DFT results

formula	symmetry	system	method	result	lab value
InTaO2S2	Cmmm, No. 65	-	DFT (PBE)	lattice parameter a 6.752 angstrom; b 8.894 angstrom; c lattice constant 3.403 angstrom; density ρ 6.369 g cm⁻³; average nearest-neighbor distance 2.176 angstrom; minimum interatomic distance 1.996 angstrom	-
NaMnO2	P2/c	-	DFT (PBE)	lattice parameter a 2.858 angstrom; b 6.347 angstrom; c lattice constant 5.678 angstrom	-
C11b NbSi2	-	Ga-for-Si substitution, substitution level 1/18	DFT (PBEsol)	lattice parameter a 3.258 angstrom; c lattice constant 8.254 angstrom; ⟨dNN⟩ (dopant site, 10-fold coordination) 2.717 angstrom; volume change per atom 0.743 %	-
MgCd3Te4	R3m, No. 160	As-for-Te substitution (site 1 of 4), 25% As doping	DFT (PBEsol)	lattice parameter a 4.472 angstrom; c lattice constant 44.41 angstrom; ⟨dNN⟩ (dopant site, 4-fold coordination) 2.641 angstrom; volume change per atom -5.631 %	-
HfTi4S5Se5	P3m1, No. 156	-	r2SCAN+D3(BJ)	lattice parameter a 3.518 angstrom; c lattice constant 29.47 angstrom	-
TiWO5	Pmn2_1, No. 31	-	DFT (r2SCAN)	lattice parameter a 3.775 angstrom; b 3.894 angstrom; c lattice constant 12.53 angstrom; density ρ 5.620 g cm⁻³; average nearest-neighbor distance 1.795 angstrom; minimum interatomic distance 1.684 angstrom	-
Sb2Se3	Pnma, No. 62	Br-for-Se substitution (2-fold site), substitution level 1/24	PBE+D3(BJ)	lattice parameter a 11.62 angstrom; b 4.029 angstrom; c lattice constant 11.33 angstrom; ⟨dNN⟩ (dopant site, 2-fold coordination) 2.924 angstrom; volume change per atom 0.779 %	-
TaSi4C5	Cm, No. 8	-	DFT (PBE)	lattice parameter a 5.457 angstrom; b 3.150 angstrom; c lattice constant 13.29 angstrom; density ρ 5.188 g cm⁻³; average nearest-neighbor distance 1.921 angstrom; average distance d_avg from Ta to the 4 nearest atoms 2.076 angstrom	-
Pb3Se2Te	C2/m	As substituting for Se (site 2 of 2), 12.5% As	DFT-LDA	lattice parameter a 18.96 angstrom; b 4.309 angstrom; c lattice constant 8.707 angstrom; ⟨dNN⟩ (dopant site, 6-fold coordination) 2.948 angstrom; volume change per atom -1.002 %	-
α-quartz GeO2	P3_121, No. 152	-	DFT (PBEsol)	lattice parameter a 4.990 angstrom; c lattice constant 5.692 angstrom	a = 4.987, c = 5.652 Å (alpha-quartz type, 300 K, diffraction)
BAlAsSb	P3m1, No. 156	-	DFT (PBEsol)	lattice parameter a 3.760 angstrom; c lattice constant 6.665 angstrom; density ρ 4.770 g cm⁻³; average nearest-neighbor distance 2.309 angstrom; minimum interatomic distance 2.254 angstrom	-
PdTa2S3Se3	Cm, No. 8	-	PBE+D3(BJ)	lattice parameter a 12.01 angstrom; b 3.289 angstrom; c lattice constant 9.969 angstrom; density ρ 7.411 g cm⁻³; average nearest-neighbor distance 2.444 angstrom; lattice angle β of the conventional cell 114.3 °	-